Computed values

Task: estimate the HISS result for Ru₂Si (P6̄2m).
Answer: calculated Eg 0.00 eV

Task: estimate the GW (G₀W₀@r2SCAN) result for ordered Sc₂Te₀.₅Se₂.₅ (C2).
Answer: calculated Eg 2.11 eV

Q: What does rev-vdW-DF2 give for barium gallate (BaGa₂O₄) (C2)?
A: The calculated Eg is 3.18 eV.

Q: What does GLLB-SC give for CaCdAsH (P6₃mc) (in the CaCdPH lattice)?
A: The calculated Eg is 2.33 eV.

Q: What does HISS give for Ti4ZnCoN2 (Amm2) (+2.4% biaxial strain in the (010) plane, other dimensions held)?
A: The calculated Eg is 0.00 eV.

Q: What does HSE give for Fe3Al (Fm-3m) (+3.6% biaxial strain in the (111) plane)?
A: The calculated Eg is 0.00 eV.
In the lab, unstrained Fe3Al (Fm-3m) shows a band gap of 0 eV (metallic, no gap).

Task: estimate the LDA result for yttrium oxytelluride (Y₂O₂Te) (I4/mmm) (pressure: 5 GPa).
Answer: calculated Eg 1.08 eV

Task: estimate the r²SCAN result for Sm₃CoSn (Pm3̄m) (remark: doubtful).
Answer: calculated Eg 0.00 eV

Q: What does GGA-PBEsol give for SrMg₂As₂ (P3̄m1)?
A: The calculated Eg is 1.24 eV.

Task: estimate the HSE result for ordered InP₀.₂Sb₀.₈ (R3m) (-1.5% isotropic strain within the (0001) plane).
Answer: calculated Eg 0.00 eV

Task: estimate the HSE result for ordered Mg₀.₂₅Hg₀.₇₅Te (Amm2) (in the CdHg₃Te₄ lattice).
Answer: calculated Eg 0.49 eV

Q: What does optB88-vdW give for Pt5Ag4 (I4/mmm)?
A: The calculated Eg is 0.00 eV.

Q: What does AM05 give for In₂AlPSb₂ (Imm2) (remark: doubtful: the gap is so narrow that the bands may be crossed or inverted)?
A: The calculated Eg is 0.07 eV.

Q: What does HSE give for K₂Au₂SeS₃ (Amm2)?
A: The calculated Eg is 1.92 eV.

Task: estimate the PBEsol+SOC result for CoNiAgIr (Pmm2) (in the CoNiAgCu lattice).
Answer: calculated Eg 0.00 eV

Task: estimate the vdW-DF-cx result for ordered AlAs₀.₅Sb₀.₅ (P4̄m2) (+1.2% isotropic strain within the (001) plane).
Answer: calculated Eg 0.67 eV

Q: What does LC-ωPBE+SOC give for GeSi7C8 (R3m)?
A: The calculated Eg is 7.35 eV.

Task: estimate the OFR2 result for V₄ReMo₃ (Fmmm).
Answer: calculated Eg 0.00 eV

Task: estimate the BLYP result for Rb₃TlCl₄ (I4/mmm) (-3% isotropic strain within the (100) plane).
Answer: calculated Eg 3.76 eV

Task: estimate the HSE result for Mg₂CdO₃ (P4₂/mmc) (in the Mg₂ZnO₃ lattice).
Answer: calculated Eg 2.89 eV

Task: estimate the r2SCANh result for InAl4Sb5 (Imm2).
Answer: calculated Eg 1.76 eV

Q: What does evGW0@PBEsol give for InAl3P2Sb2 (P-4m2)?
A: The calculated Eg is 1.75 eV.

Task: estimate the HSE12 result for ZnMoPt₆ (P4/mmm) (in the MgMoPt₆ lattice).
Answer: calculated Eg 0.00 eV

Q: What does HSE give for LiLa2AuO2Te2 (P-4m2) (+1.5% biaxial strain in the (001) plane, other dimensions held)?
A: The calculated Eg is 2.08 eV.

Q: What does HSE give for Na₂RuBr₆ (R3̄) (remark: doubtful)?
A: The calculated Eg is 1.50 eV.

Q: What does PBEsol+DMFT give for trinickel silicide (Ni₃Si) (Fm3̄m)?
A: The calculated Eg is 0.00 eV.
Measurements on Ni3Si (Pm-3m) find a band gap of 0 eV (metallic, no gap).

Q: What does r2SCAN+SOC give for ordered Ge₀.₅Si₂.₅C (Pmm2)?
A: The calculated Eg is 0.00 eV.

Task: estimate the M11-L result for GaAl₂N₃ (P6₃mc) (pressure: 16 GPa).
Answer: calculated Eg 4.26 eV
In experiments on GaAl2N3 (alloy, P63mc), the band gap is 4.87 eV (film, optical transmittance and reflectance).

Task: estimate the HISS result for Ba₃NBi (P6₃/mmc).
Answer: calculated Eg 1.70 eV

Task: estimate the HSE12s result for Zr₂AgAl (I4/mmm) (in the Zr₂ZnAl lattice).
Answer: calculated Eg 0.00 eV

Q: What does r2SCANh give for LiCuS (P6₃/mmc)?
A: The calculated Eg is 2.12 eV.
Measurements on LiCuS (phase not stated) find an optical gap of 2.5 eV (forbidden direct transition assumed, sputtered film, optical transmission and reflection).

Q: What does r²SCAN give for KLiMgTe2 (I-4m2)?
A: The calculated Eg is 2.85 eV.